Simulation summary

DFT-PBEsol gives a neutral ruthenium vacancy defect in tetragonal TiNbRu2 [No. 123] (32-atom simulation cell) an average outward displacement of the defect's nearest neighbors of -0.089 Å and a maximum host-atom displacement Δr_max of 0.117 Å.
revPBE predicts that the (110) zinc-blende gallium(III) antimonide surface (11.0 Å thick film) (remark: doubtful: it includes the strain energy of another functional's geometry) has a surface energy of 0.4 J/m².
DFT-PBEsol gives orthorhombic Ta2V2CN3 [No. 42] (remark: doubtful) a mean density of states in a window of roughly ±0.4 eV centred on EF of 0.402 states/eV per atom.
r2SCAN+rVV10 gives a 2D slab of tetragonal MgPbO2 [No. 99] (number of layers: 1) (remark: doubtful) a valence band maximum below the vacuum level of 4.9 eV.
DFT-PBEsol gives Au [Fm-3m] a volume of 17 Å³/atom. Measurements on it find a volume of 16.88 Å³/atom (293 K, diffraction).
DFT-r2SCAN gives the (001) surface of Pd2SiGe [P21] (21.4 Å film) (remark: doubtful: it includes the strain energy of another functional's geometry) a surface energy of 0.8 J/m².
DFT-HSE06 gives lithium-site manganese (site 1 of 2) in β-lithium orthophosphate (doped with 16.7% manganese) a net magnetic moment of the simulation cell (spin only) of 4 Bohr magnetons.
DFT-PBEsol predicts that trigonal ordered InSb0.75As0.25 [No. 156] has a unit-cell parameter a of 4.526 Å and a cell length c of 14.88 Å.
DFT-r2SCAN predicts that a neutral Pb vacancy (site 4 of 5) in Pb5HfTi4O15 [Cm] (25-atom cell, from the pure elements) has an E_f of 5.4 eV.
SevenNet-l3i5+D3(BJ) (machine-learned potential) predicts that a neutral Sn vacancy in SrInSn [P63/mmc] (36-atom cell, from the pure elements) has an E_f of 1.1 eV.
PBE+D3 gives a neutral hydrogen interstitial defect in γ-gallium monoselenide (supercell of 28 atoms, under gallium-rich conditions) (remark: doubtful: it includes the strain energy of another functional's geometry) an E_f of 1.6 eV.
DFT-PBEsol predicts that rhombohedral Ca4In4SbAs3 [No. 160] has a formation energy per atom of -0.6 eV atom⁻¹.
bond-order (force field) predicts that orthorhombic ordered Cd0.8Zn0.2Te [No. 44] has a lowest optical-branch frequency at the BZ center (negative for an imaginary mode) of 41.36 cm-1.
DFT-PBE gives cobalt-site platinum in P2-sodium cobalt oxide [No. 194] (1 out of 8) a substitution energy of 2.8 eV.
WC predicts that the (001) monoclinic GeSiN2O surface [No. 4] (4.8 Å thick film) has an EA of 3.9 eV.
PET-OMat-S (machine-learned potential) predicts that a neutral Ga-on-P antisite (site 2 of 2) in Ga4P3As [P-4m2] (32-atom cell, from the pure elements) has an E_f of 2.3 eV.
DFT-PBEsol predicts that monoclinic MgZn3CdO5 [No. 8] has an electron effective mass m* of 0.15 m_0.
DFT-PBEsol gives the (010) orthorhombic In2AlN3 surface [No. 44] (20.3 Å thick film) a mean NN distance of 1.975 Å, a slab thickness d between the centres of the outermost atoms of 18.45 Å and a shortest interatomic distance of 1.876 Å.
HSE06@PBE gives the (11-20) rhombohedral PbCdS2 surface [No. 166] (8.0 Å thick film) a valence band maximum below the vacuum level of 5.3 eV.
DFT-PBEsol gives the (110) orthorhombic Co2PtPd surface [No. 47] (6.5 Å thick film) a total magnetic moment per atom of 1.2 Bohr magnetons per atom.
LAK gives orthorhombic KNaTe [No. 62] a computed largest energy gap near the Fermi level of 2.727 eV and a computed HOMO-LUMO gap of 2.727 eV.
DFT-PBEsol predicts that the (001) surface of Fe3Ni2 [Immm] (13.1 Å film) has a mean NN distance of 2.409 Å, a slab thickness d between the centres of the outermost atoms of 11.73 Å and a shortest interatomic distance of 2.377 Å.
DFT-PBE predicts that neutral interstitial hafnium in monoclinic HfSnS2Se2 [No. 6] (24-atom simulation cell) has a computed HOMO-LUMO gap of 0.000 eV.
DFT-r2SCAN predicts that Cd2SSe [P3m1] has a unit-cell parameter a of 4.253 Å, a cell length c of 6.936 Å, a calculated density of 5.134 g/cm³, a mean NN distance of 2.577 Å and a shortest interatomic distance of 2.550 Å.
DFT-PBEsol predicts that a neutral Li vacancy (site 1 of 2) in Li3VO4 [Pmn21] (32-atom cell, from the pure elements) has an E_f of 5.5 eV.
DFT-r2SCAN predicts that InGa2Sb3 [Cm] has a shortest interatomic distance of 2.657 Å.
DFT (LDA) gives a neutral nitrogen vacancy defect in tetragonal Hf5CN4 [No. 87] (30-site supercell, all Δμ = 0 relative to the elemental phases) (remark: doubtful: it includes the strain energy of another functional's geometry) an E_f of 4.6 eV.
DFT-PBE gives nitrogen-site carbon (site 1 of 2) in β-trisilicon tetranitride (doped with 6.25% carbon) a unit-cell parameter a of 7.747 Å, a cell length c of 2.929 Å, an average distance from the impurity site to the 3 nearest atoms of 1.827 Å and a relative change in mean atomic volume of 1.423 %.
DFT-r2SCAN predicts that antimony-site germanium (site 1 of 2) in hexagonal Y4Sb2S3 [No. 187] (doped with 16.7% germanium) has a unit-cell parameter a of 8.466 Å, a cell length c of 3.978 Å, an average distance from the impurity site to the 6 nearest atoms of 2.988 Å and a relative change in mean atomic volume of -0.700 %.
DFT-PBE predicts that the (110) tetragonal RuCoSi2 surface [No. 123] (6.2 Å thick film) has a mean density of states in a window of roughly ±0.2 eV centred on EF of 0.432 states/eV per atom.
DFT (LDA) gives hafnium-site titanium (site 2 of 2) in hexagonal ordered Hf0.375Zr0.625N [No. 187] (doped with 11.1% titanium) a mean density of states in a window of roughly ±0.4 eV centred on EF of 0.267 states/eV per atom.
DFT-PBE predicts that MnP-type chromium(III) phosphide [No. 62] has a volume of 12 Å³/atom. Experiment gives CrP (Pnma) a volume of 12.47 Å³/atom (diffraction).